A15 tungsten, +2% strain applied along the [111] axis; DFT (r2SCAN); unit-cell parameter a 5.072 Å; crystal density 18.73 g/cm3; mean nearest-neighbour (NN) spacing 2.605 Å; smallest first-neighbour distance of tungsten 2.536 Å; maximum first-shell bond length around tungsten 3.149 Å; avg. transverse strain εT -0.672 %; vs experimental value: unstrained W (β (A15, Cr3Si type), Pm-3n): density = 19.1 g/cm³ (pycnometric); unstrained W (β-W (A15), Pm-3n): a = 5.048 Å (298 K, average of several determinations, X-ray diffraction)
CoNi2Se4 (C2/m), +0.5% isotropic strain within the (010) plane; DFT (r2SCAN); unit-cell parameter a 11.94 Å; cell parameter along the b axis 3.555 Å; c lattice constant 6.149 Å; crystal density 7.138 g/cm3; mean nearest-neighbour (NN) spacing 2.388 Å; smallest first-neighbour distance of cobalt 2.419 Å
Sr2Ca2SiGe (Imma), +1.5% biaxial strain in the (001) plane; hybrid DFT (HSE06); unit-cell parameter a 7.102 Å; cell parameter along the b axis 7.102 Å; c lattice constant 15.35 Å; crystal density 3.055 g/cm3; mean nearest-neighbour (NN) spacing 3.074 Å; smallest first-neighbour distance of germanium 3.057 Å
BaBiSe2F (P4/nmm), +1.5% strain applied along the [110] axis; hybrid DFT (HSE06); unit-cell parameter a 4.287 Å; c lattice constant 14.89 Å; crystal density 6.351 g/cm3; mean nearest-neighbour (NN) spacing 2.706 Å; smallest first-neighbour distance of fluorine 2.650 Å; maximum first-shell bond length around fluorine 2.650 Å
ZrW2NbC4 (C2/m), +2.4% isotropic strain within the (001) plane; DFT (r2SCAN); unit-cell parameter a 10.68 Å; cell parameter along the b axis 3.225 Å; c lattice constant 5.450 Å; crystal density 10.76 g/cm3; mean nearest-neighbour (NN) spacing 2.194 Å; smallest first-neighbour distance of niobium 2.262 Å
B3 magnesium telluride, -4.5% strain applied along the [111] axis; DFT (r2SCAN); unit-cell parameter a 6.423 Å; crystal density 3.817 g/cm3; mean nearest-neighbour (NN) spacing 2.760 Å; smallest first-neighbour distance of tellurium 2.760 Å; maximum first-shell bond length around tellurium 2.790 Å; avg. transverse strain εT 1.316 %; vs experimental value: unstrained MgTe (wurtzite, P63mc): density = 3.85 g/cm³; unstrained MgTe (zincblende, F-43m): a = 6.42 Å
cobalt phosphoselenide (CoPSe) (P2_1/c), pressure: 6 GPa; hybrid DFT (HSE06); unit-cell parameter a 5.674 Å; cell parameter along the b axis 5.482 Å; c lattice constant 5.630 Å; crystal density 6.626 g/cm3; mean nearest-neighbour (NN) spacing 2.223 Å; smallest first-neighbour distance of phosphorus 2.191 Å; vs experimental value: CoPSe (pyrite type, high-pressure modification, Pa-3): density = 6.29 g/cm³ (298 K, X-ray density)
ordered Sc0.125Al0.75Ga0.125N (P3m1), +1.2% strain applied along the [0001] axis; DFT (r2SCAN); unit-cell parameter a 3.149 Å; c lattice constant 20.63 Å; crystal density 3.641 g/cm3; mean nearest-neighbour (NN) spacing 1.914 Å; smallest first-neighbour distance of scandium 2.006 Å; maximum first-shell bond length around scandium 2.173 Å
TiRuPt2Si5 (P3m1); DFT (r2SCAN); unit-cell parameter a 4.005 Å; c lattice constant 10.31 Å; crystal density 7.881 g/cm3; mean nearest-neighbour (NN) spacing 2.460 Å; smallest first-neighbour distance of platinum 2.479 Å; maximum first-shell bond length around platinum 2.613 Å
Ga6As3P2Sb (Cm), +2% uniaxial strain along [001]; DFT (r2SCAN); unit-cell parameter a 6.960 Å; cell parameter along the b axis 11.97 Å; c lattice constant 7.146 Å; crystal density 4.909 g/cm3; mean nearest-neighbour (NN) spacing 2.432 Å; smallest first-neighbour distance of arsenic 2.369 Å
AgPSe (Pnma); DFT (r2SCAN); unit-cell parameter a 12.41 Å; cell parameter along the b axis 3.652 Å; c lattice constant 6.013 Å; crystal density 5.308 g/cm3; mean nearest-neighbour (NN) spacing 2.291 Å; smallest first-neighbour distance of phosphorus 2.236 Å
Pb3Cd3S2Te4 (P4mm); DFT (r2SCAN); unit-cell parameter a 4.366 Å; c lattice constant 18.51 Å; crystal density 7.215 g/cm3; mean nearest-neighbour (NN) spacing 2.870 Å
Cu2PbS2Te (Imm2); DFT-PBEsol; unit-cell parameter a 3.897 Å; crystal density 6.369 g/cm3; mean nearest-neighbour (NN) spacing 2.379 Å; smallest first-neighbour distance of copper 2.200 Å; maximum first-shell bond length around copper 2.221 Å
tantalum diarsenide (TaAs2) (C2/m), -2% isotropic strain within the (001) plane; DFT (r2SCAN); unit-cell parameter a 9.181 Å; cell parameter along the b axis 3.354 Å; c lattice constant 7.819 Å; crystal density 10.42 g/cm3; mean nearest-neighbour (NN) spacing 2.574 Å; smallest first-neighbour distance of tantalum 2.656 Å; vs experimental value: TaAs2 (C2/m): a = 9.329, b = 3.385, c = 7.753 Å (powder XRD, on the paper's own axes); unstrained TaAs2 (NbAs2 type, C2/m): density = 10.34 g/cm³ (X-ray density, X-ray diffraction)
In4Al3N2As5 (R3m); DFT (r2SCAN); unit-cell parameter a 3.951 Å; c lattice constant 68.53 Å; crystal density 5.069 g/cm3; mean nearest-neighbour (NN) spacing 2.347 Å
WReS4, sheet; DFT (r2SCAN) (remark: doubtful); unit-cell parameter a 3.233 Å